W4Se5Te3 (Cm)
functional: SevenNet-0+D3(BJ) (machine-learned potential)
modulus of rigidity (Hill average): 15.97 GPa
Young's modulus (Voigt–Reuss–Hill average): 43.79 GPa
ν$_H$: 0.371

CuAu-ordered Ga$_{0.5}$Al$_{0.5}$N (P$\bar{4}$m2)
functional: PBEsol
volume per atom: 11 Å³ per atom

germanium-IV
functional: SevenNet-l3i5 (machine-learned potential)
volume per atom: 22 Å³ per atom
measured: Ge (Fd-3m): volume = 22.63 Å³/atom (diffraction)

orthorhombic Zr$_2$HfSiO$_8$ (C222)
functional: PBEsol
remark: doubtful
directionally averaged hole effective mass (harmonic mean): 3.309 m0

trigonal Ge$_7$C (P3m1), biaxially strained by +1.6% in the (0001) plane, cell otherwise fixed
functional: PET-MAD-S 1.6 (machine-learned potential)
energy relative to the unstrained structure: 5.750 meV/atom
mean in-plane stress (negative in compression): 2.758 GPa

trigonal ordered CdSe$_{0.25}$Te$_{0.75}$ (P3m1)
functional: PBE
calculated minimum direct band gap: 0.299 eV

wurtzite boron phosphide
functional: PET-MAD-S 1.6 (machine-learned potential)
elastic stiffness c44: 133.6 GPa

tetragonal hafnium titanium vanadium oxide (Hf$_2$TiVO$_8$) (P$\bar{4}$2m)
functional: PBEsol+U
calculated band gap E$_g$: 1.7 eV